[HSE06] orthorhombic Pt5In (No. 65): computed band gap = 0.00 eV
[r²SCAN] (110)-oriented tetragonal Sc5FeZn4 surface (No. 123), thickness t = 9.1 Å: computed band gap = 0.00 eV
[HSE06] (10-10)-oriented hexagonal MgLaZn surface (No. 189), thickness t = 12.7 Å: computed band gap = 0.00 eV
[WC] (100)-oriented tetragonal RbK2OsO4 surface (No. 119), thickness t = 9.5 Å: computed band gap = 0.00 eV
[PBEsol+D3] hexagonal ordered Ba0.5Ca0.5As (No. 189): computed band gap = 0.00 eV
[HSE06] (001)-oriented orthorhombic VCr3 surface (No. 63), thickness t = 4.0 Å: computed band gap = 0.00 eV
[HSE12] (101)-oriented tetragonal magnesium indium selenide surface (No. 121), thickness t = 20.7 Å: computed band gap = 2.12 eV
[HSE06] InAlN2 (Pna21): computed band gap = 2.83 eV; vs experiment: Al0.5In0.5N (alloy, wurtzite, P63mc): optical gap = 2.56 eV (film, sputtered on sapphire, degenerate n-type 10^20-10^21 cm-3, Burstein-Moss shifted)
[HSE06] (11-20)-oriented hexagonal Ti2PtNiAl2 surface (No. 187), thickness t = 8.7 Å: computed band gap = 0.00 eV
[LDA] (100)-oriented orthorhombic mercury sulfide surface (No. 31), thickness t = 9.6 Å: computed band gap = 0.24 eV; vs experiment: bulk HgS (cinnabar (alpha), P3121): band gap = 2.1 eV (direct)
[PBEsol] (11-20)-oriented trigonal RbScGeBr6 surface (No. 149), thickness t = 10.5 Å: computed band gap = 2.63 eV
[HSE06] BeSnSb2, thin film exposing the (110) face, with a thickness of about 11 Å, orientation given in the ordered crystal's own axes: computed band gap = 0.31 eV
[LDA] (110)-oriented L21 UNi2In surface, thickness t = 9.0 Å: computed band gap = 0.00 eV; vs experiment: bulk UNi2In (MnCu2Al type, Fm-3m): band gap = 0 eV (a metal, no gap)
[r²SCAN] (100)-oriented tetragonal SrCuGaSi2 surface (No. 119), thickness t = 8.5 Å: computed band gap = 0.00 eV
[HSE06] orthorhombic GaAl2B2P5 (No. 44): computed band gap = 1.53 eV
[v2-sregTM] (0001)-oriented rhombohedral Sc4Ir2Rh surface (No. 166), thickness t = 14.6 Å: computed band gap = 0.00 eV
[HSE12] (010)-oriented monoclinic Ba2GeNAs surface (No. 11), thickness t = 4.2 Å: computed band gap = 1.37 eV
[HSE06+D3(BJ)] monoclinic Zr3Se4Te2 (No. 12), 2D sheet, 1 layer thick: computed band gap = 0.49 eV
[PBEsol] rhombohedral Al5GaN5P (No. 146): computed band gap = 2.25 eV
[HSE12] Ag2Sn2SiGeSe8 (C2): computed band gap = 0.00 eV
[CAM-B3LYP] MoPt2Se5Te (Cm) (remark: doubtful): computed band gap = 2.68 eV
[HSE06] (110)-oriented monoclinic strontium pyroniobate surface (No. 12), thickness t = 16.9 Å: computed band gap = 5.56 eV; vs experiment: bulk Sr2Nb2O7 (layered perovskite, Cmc21): band gap = 3.9 eV
[HSEsol] cubic Cs2NaCrF6 (No. 225): computed band gap = 5.57 eV
[r²SCAN] C40 TiSi2 (P6222), (0001) surface, 6.5 Å film: computed band gap = 0.00 eV; vs experiment: bulk TiSi2 (Fddd): band gap = 0 eV (a metal, no gap)
[HSE06] tetragonal Ti5GaSb2 (No. 140): computed band gap = 0.00 eV
[HSE12] (010)-oriented orthorhombic SrHN surface (No. 62), thickness t = 3.9 Å: computed band gap = 2.51 eV
[HISS] (100)-oriented tetragonal Ti5PtZn2 surface (No. 139), thickness t = 3.8 Å: computed band gap = 0.00 eV
[HSE06] (001)-oriented monoclinic BaScAuTe3 surface (No. 11), thickness t = 9.6 Å: computed band gap = 1.41 eV
[mBEEF] hexagonal ScCu2Ga3 (No. 191): computed band gap = 0.00 eV
[HSE06] CuInGa3 (P21/m), (100) surface, 11.9 Å film: computed band gap = 0.00 eV
[HSEsol] (001)-oriented tetragonal PtAu4Ag4 surface (No. 139), thickness t = 6.2 Å: computed band gap = 0.00 eV
[HSE06] BaAgBi (P4/nmm), (100) surface, 5.0 Å film: computed band gap = 0.39 eV